First-principles data

compound; symmetry; system; method; result; experiment
wurtzite ZnTe; P63mc; -; r²SCAN; "shear elastic modulus 25 GPa; Young's modulus 64 GPa"; ZnTe (F-43m): shear modulus = 23.5 GPa, Young's modulus = 61.1 GPa
tetragonal sodium metatantalate; #127; -; r²SCAN; "D_calc 7.05 g/cm3; E_hull (compound itself excluded from the hull) 9 meV atom⁻¹; cohesion energy 6.38 eV per atom"; NaTaO3 (Pnma): density = 7.127 g/cm³ (single crystal)
Heusler InTiCu2; -; -; r²SCAN; "shear elastic modulus 53 GPa; Young's modulus 141 GPa"; -
BaFe2O4 (barium monoferrite); #36; -; r²SCAN; bulk modulus K 74 GPa; -
ZrRhSb; F-43m; -; r2SCANh; "calculated min. direct gap 2.64 eV; D_calc 8.48 g/cm3; E_hull (compound itself excluded from the hull) -350 meV atom⁻¹"; -
Ba2KIO6; #225; -; r²SCAN; "shear elastic modulus 37 GPa; Young's modulus 97 GPa"; -
Al2ZnGeN4; #31; -; r²SCAN; volume 10.9 A^3/atom; -
cubic Laves phase Pt2La; -; compare: mixture; GGA-PBEsol; "volume V from the PBE functional revised for solids (PBEsol) 19.39 A^3/atom; E_form at the PBEsol level -1.072 eV per atom"; volume = 19.43 Å³/atom (diffraction)
BaHfP2O8; #12; -; r2SCAN0; volume 14.8 A^3/atom; -
NaCu3Ni4O12; Im-3; (321) surface; r²SCAN; γ_surf 1.58 J/m^2; -
(001)-oriented Ni2Mn surface; #141; -; r²SCAN; γ_surf 2.11 J/m^2; -
MnBa2TeO6; #225; -; the RPA on the spins' coupling (on r2SCAN+U's orbitals); E_AFM − E_FM (RPA) -18 meV per magnetic atom; -